First-principles data

CAM-B3LYP predicts that In3Ga2As4P in R3m has a calculated E_gap of 2.64 eV. vdW-DF3-opt1 gives Pt2S2ClF3 in P1 an orientationally averaged effective hole mass (harmonic average) of 2.444 m₀. GW (G₀W₀@PBE) predicts that ordered In0.5Ga0.5P in P3m1 has a calculated E_gap of 1.27 eV. Experimentally, In0.5Ga0.5P (alloy, F-43m) has a band gap of 1.9 eV (298 K, direct, disordered, lattice-matched to GaAs, spectroscopic ellipsometry). HSE06 predicts that MnIr2Ga in Fm-3m has a V/N of 13.9 Å³ per atom. optB88-vdW gives W2GeC in P63/mmc a bulk modulus K of 222 GPa. HSE06 predicts that In3Cr2NiO6 in C2/m (remark: not the ground state) has a net spin moment of 0.62 μ_B/atom. PBEsol gives SrY2O4 in Fd-3m a highest zone-center phonon frequency of the computed cell of 553.9 cm-1, a Poisson's ratio (Hill) of 0.342, a polycrystalline longitudinal sound velocity of 5.992 km/s, a shear sound speed (polycrystalline) of 2.934 km/s and a Debye temperature (elastic) of 386.4 K. Measurements on SrY2O4 (Pnma) find a longitudinal speed of sound of 6.175 km/s (polycrystal, 99% dense, ultrasonic pulse-echo), a transverse speed of sound of 3.479 km/s (polycrystal, 99% dense, ultrasonic pulse-echo) and a Debye temperature of 471 K (polycrystal, 99% dense, from elastic constants, from ultrasonic speeds of sound). PBEsol gives RuIr3 in P-6m2 a density of states within about 0.2 eV of the Fermi energy of 1.049 states/eV per atom and a mean carrier speed at the Fermi energy of 4.995 10⁵ m/s. HSE06+D3 gives ZnSiS3 in R-3 a calculated minimum direct band gap of 2.899 eV. r²SCAN+D4 predicts that MgGa2O4 in Cmcm has a min. optical phonon freq. at Γ (imag. as negative) of 56.83 cm-1, a mean high-frequency relative permittivity of 3.784 and an orientationally averaged refractive index in the long-wavelength limit of 1.945. As measured, MgGa2O4 (spinel, Fd-3m) has a refractive index of 1.869 (single crystal, at 800 nm, ellipsometry). HSE06 predicts that B4NP2Sb in P3m1 has a formation enthalpy of 0.16 eV per atom. OFR2 gives Pb3MgSe2Te2 in R3m a V/N of 28.9 Å³ per atom. PBEsol predicts that Pb2HfTiO6 in Imm2 (at 4 GPa) (remark: without LO-TO splitting) has a highest-frequency Γ mode without LO–TO splitting of 818 cm-1. HSE06 gives Ga in Cmcm (P = 12 GPa) (remark: doubtful: it relaxed to a cell whose proportions differ from the given one's by over 8%; without LO-TO splitting) a highest-frequency Γ mode without LO–TO splitting of 225 cm-1. In the lab, Ga (Cmce) at ambient pressure shows a highest zone-centre phonon of 246 cm⁻¹ (Raman scattering). PET-MAD-S 1.6 (machine-learned potential) gives ordered Si0.5Ge2.5N4 in Cc a formation enthalpy of -0.38 eV per atom. r²SCAN+D3(BJ) gives AlSe in C2/m an energy difference ΔE with respect to the R3m phase of 59.91 meV atom⁻¹.